| formula | symmetry | system | functional | remark | result | experiment |
|---|---|---|---|---|---|---|
| NaInW₂O₈ | P3̄m1 | - | PET-OMat-S (machine-learned potential) | - | softest optical mode frequency at q = 0 (negative if unstable) 16.70 1/cm | - |
| ilmenite-type LiNbO₃ | - | under biaxial strain of -2% in the (112̄0) plane | r²SCAN | without LO-TO splitting | highest phonon wavenumber at q = 0 (without LO–TO splitting) 794 1/cm | unstrained LiNbO3 (R-3): highest zone-centre phonon = 738 cm⁻¹ (powder, Raman scattering) |
| InSiCN | P3m1 | - | GGA-PBEsol | - | computed lowest direct band-gap energy E_dir 1.556 eV | - |
| Ba₂Cr₂OSe₂F₂ | I4/mmm | - | SevenNet-l3i5 (machine-learned potential) | not the ground state; without LO-TO splitting | highest phonon wavenumber at q = 0 (without LO–TO splitting) 306 1/cm | - |